First-principles data

compound	symmetry	experiment	functional	result
D019 Sc3In	-	ordered moment 0.066 μB (for Sc, magnetisation)	HSEsol	spin magnetic moment μS on the scandium atom 0.40 μB
Sc2Al	#194	-	LDA	spin magnetic moment μS on the scandium atom 0.00 μB
hcp scandium	-	-	vdW-DF2	spin magnetic moment μS on the scandium atom 0.00 μB
C15 ScCo2	-	-	HSE06	spin magnetic moment μS on the scandium atom 0.44 μB; spin magnetic moment μS on the cobalt atom 1.97 μB